r2SCAN+D4 predicts that monoclinic C14H4Se12 [P21] (keeping the C14H4S12 lattice) has a calculated smallest direct gap of 1.073 eV.
r2SCAN predicts that kesterite Cu2ZnGeS4 [I-4] (-2% axial strain in the [110] direction) has a calculated smallest direct gap of 1.076 eV. As measured, unstrained Cu2ZnGeS4 (I-4) has a band gap of 2.11 eV (10 K, optical transmission).
HSE06 gives monoclinic Sb2SSe2 [Cc] a calculated smallest direct gap of 1.429 eV and a directional harmonic mean hole mass ⟨1/mh*⟩⁻¹ of 0.729 m_e. Experiment gives Sb2SSe2 (alloy, Pnma) a band gap of 1.25 eV (nanostructure, optical absorption).
RS-DDH gives ZnO2 [Pa-3] (+3% uniaxial strain along [111], other dimensions held) a calculated smallest direct gap of 5.105 eV.